Calculated properties

AlInPSb (#160)
functional: DFT-PBE
cell parameter a: 4.315 angstrom
lattice constant c: 21.00 angstrom
calculated density: 4.333 g/cc
average nearest-neighbor distance: 2.510 angstrom
shortest center-to-vertex distance in the In coordination polyhedron: 2.624 angstrom
distance from indium to the furthest atom in its first coordination sphere: 2.857 angstrom

Ru2SrBaO6 (#123)
functional: DFT-PBE
volume per atom: 12.9 Å^3/atom

Ti2STe2Se, sheet, -0.5% biaxial strain in its plane
functional: HSE03
work function Φ: 4.84 eV

delafossite CuAlO2 (R-3m)
functional: DFT (LDA)
elastic stiffness c33: 636.8 GPa
elastic stiffness c44: 40.53 GPa
Hill-averaged Poisson ratio: 0.305
aggregate compressional wave velocity VP: 7.705 km/s
vt (polycrystal): 4.081 km/s
elastic Debye temperature θD: 637.7 K

CaNa2Se2 (#72)
functional: DFT (LDA)
remark: doubtful
hole effective mass (harmonic mean over directions): 0.759 m_e

YLaO3 (#156), under 2.5 GPa
functional: DFT-PBEsol
volume per atom: 14.4 Å^3/atom

Cd2Si2As3I3 (#8)
functional: DFT (LDA)
remark: doubtful: it includes the strain energy of another functional's geometry
enthalpy of formation: -0.19 eV/atom

SnGe3O8 (#12), cell parameters taken from SnSi3O8
functional: DFT-PBE
calculated bandgap: 2.88 eV

Pd2Si (#225)
functional: DFT-PBEsol
DOS within ~0.2 eV of EF: 0.580 states/eV per atom
average electron speed at the Fermi level: 5.597 10⁵ m/s

SiO2 (#64), +1.5% [010] uniaxial strain
functional: DFT-PBEsol
cell parameter a: 9.035 angstrom
cell parameter along the b axis: 10.36 angstrom
lattice constant c: 9.036 angstrom
calculated density: 1.888 g/cc
average nearest-neighbor distance: 1.612 angstrom
shortest center-to-vertex distance in the O coordination polyhedron: 1.610 angstrom
lab value: unstrained SiO2 (hexagonal quartz-like): density 2.65 g/cm³

WMo2TaAs6 (#8), +1.5% [010] uniaxial strain
functional: DFT-PBEsol
volume per atom: 17.4 Å^3/atom

AuCs3Te (#194), under 4 GPa
functional: DFT-PBEsol
cell parameter a: 8.077 angstrom
lattice constant c: 7.697 angstrom
calculated density: 5.524 g/cc
average nearest-neighbor distance: 3.438 angstrom
shortest center-to-vertex distance in the Cs coordination polyhedron: 3.285 angstrom
distance from cesium to the furthest atom in its first coordination sphere: 3.285 angstrom

LuYTa2O8 (P2)
functional: DFT-PBE
average distance from the Y site to its 6 nearest neighbors: 2.305 angstrom

CuAu-ordered AlGaAs2 (#115)
functional: DFT-PBE
enthalpy of formation: -0.42 eV/atom

Sn2Au (#225)
functional: DFT-PBE
remark: doubtful
average electron speed at the Fermi level: 9.207 10⁵ m/s

V2CO (R-3m), at 6 GPa
functional: DFT (LDA)
volume per atom: 8.6 Å^3/atom

Ge2Si3O10 (#5)
functional: HSE06@PBE
calculated min. direct gap: 6.325 eV

CoAgLaGe2 (#119)
functional: DFT-PBEsol
DOS within ~0.2 eV of EF: 0.742 states/eV per atom
electron spin polarization in an energy window around EF: -46.17 %
maximum local spin moment: 1.144 μ_B

InGaS2 (P-6m2)
functional: PBE+D3
volume per atom: 24.3 Å^3/atom

antifluorite Li2O, ε_biax = +3.6% in the (001) plane
functional: DFT-PBE
remark: without LO-TO splitting
highest optical phonon frequency at Γ: 533 cm^-1
lab value: unstrained Li2O (antifluorite, Fm-3m): highest zone-centre phonon 520 cm⁻¹ (powder, Raman spectroscopy)

Ga2AlIn3N6 (#157)
functional: DFT (LDA)
volume per atom: 12.8 Å^3/atom

MgCdHgSe3 (P3m1), -0.8% biaxial strain in the (11-20) plane
functional: PBEsol+D3(BJ)
me*: 0.05 m_e

Ni3K2Rb2O6 (#12)
functional: PBE+U
maximum local spin moment: 1.000 μ_B

AlInP2 (#156)
functional: DFT (LDA)
volume per atom: 22.3 Å^3/atom